Simulation summary

compound  symmetry  system  functional  result  measured
La$_{2}$Pt$_{5}$Si$_{2}$  #123  -  DFT (PBEsol)  lattice constant a 4.285 Å; lattice constant c 8.890 Å; density 13.32 g/cm³; mean distance to the nearest neighbour 2.630 Å  -
Ag$_{2}$HgGeSOTe$_{2}$  #1  -  DFT (PBEsol)  lattice constant a 5.189 Å; lattice constant b 5.952 Å; lattice constant c 6.898 Å; density 7.119 g/cm³; mean distance to the nearest neighbour 2.292 Å; shortest distance from Ag to its first shell of neighbours 2.434 Å  -
Ru$_{3}$CuGa$_{4}$  #166  P = 12 GPa  DFT (r2SCAN)  lattice constant a 4.165 Å; lattice constant c 20.32 Å; density 10.54 g/cm³; mean distance to the nearest neighbour 2.508 Å; shortest distance from Ga to its first shell of neighbours 2.481 Å; longest distance from Ga to its first shell of neighbours 2.932 Å  -
Hf3C2Sb  P63/mmc  -1.5% biaxial strain in the (0001) plane  DFT (r2SCAN)  lattice constant a 3.311 Å; lattice constant c 19.33 Å; density 12.33 g/cm³; mean distance to the nearest neighbour 2.380 Å; shortest distance from Hf to its first shell of neighbours 2.234 Å; longest distance from Hf to its first shell of neighbours 2.353 Å  -
Rb$_{2}$SiH$_{6}$  #225  -2% isotropic strain within the (111) plane  hybrid DFT (HSE06)  lattice constant a 8.079 Å; density 2.585 g/cm³; mean distance to the nearest neighbour 1.882 Å; shortest distance from Rb to its first shell of neighbours 2.857 Å; longest distance from Rb to its first shell of neighbours 2.930 Å; strain normal to the (111) plane 1.413 %  unstrained Rb2SiH6 (Fm-3m): a = 8.157 Å (powder X-ray diffraction)
C$_{8}$H$_{6}$I$_{4}$  #2  P = 3 GPa  r2SCAN+D3(BJ)  lattice constant a 4.118 Å; lattice constant b 7.409 Å; lattice constant c 8.906 Å; density 3.923 g/cm³; mean distance to the nearest neighbour 1.385 Å; shortest distance from H to its first shell of neighbours 1.081 Å  -
6H-silicon carbide  -  -  hybrid DFT (HSE06)  lattice constant a 3.072 Å; lattice constant c 15.07 Å; density 3.244 g/cm³; mean distance to the nearest neighbour 1.881 Å; shortest distance from C to its first shell of neighbours 1.880 Å; longest distance from C to its first shell of neighbours 1.889 Å  a = 3.081, c = 15.11 Å (6H, ceramic, X-ray diffraction), density = 3.2 g/cm³ (α (6H))
CoNiAl  #156  -  DFT (PBEsol)  lattice constant a 2.605 Å; lattice constant c 12.03 Å; density 6.796 g/cm³; mean distance to the nearest neighbour 2.429 Å  -
Sc3Ga2Al3N8  Cmm2  -  DFT (r2SCAN)  lattice constant a 6.481 Å; lattice constant b 6.490 Å; lattice constant c 9.232 Å; density 3.997 g/cm³; mean distance to the nearest neighbour 1.959 Å  -
Nb$_{2}$PtPd$_{3}$  #25  +1.5% isotropic strain within the (100) plane  DFT (r2SCAN)  lattice constant a 2.788 Å; lattice constant b 3.998 Å; lattice constant c 8.572 Å; density 12.17 g/cm³; mean distance to the nearest neighbour 2.788 Å; shortest distance from Pt to its first shell of neighbours 2.788 Å  -
TiPt$_{2}$S$_{2}$Se$_{4}$  #156  -  r2SCAN+D3(BJ)  lattice constant a 3.619 Å; lattice constant c 16.42 Å; density 7.294 g/cm³; mean distance to the nearest neighbour 2.473 Å; shortest distance from Se to its first shell of neighbours 2.484 Å; longest distance from Se to its first shell of neighbours 2.590 Å  -
TiSn2PtS8  Cm  -  r2SCAN+rVV10  lattice constant a 23.68 Å; lattice constant b 3.575 Å; lattice constant c 6.232 Å; density 4.800 g/cm³; mean distance to the nearest neighbour 2.450 Å; β of the conventional cell 104.9 °  -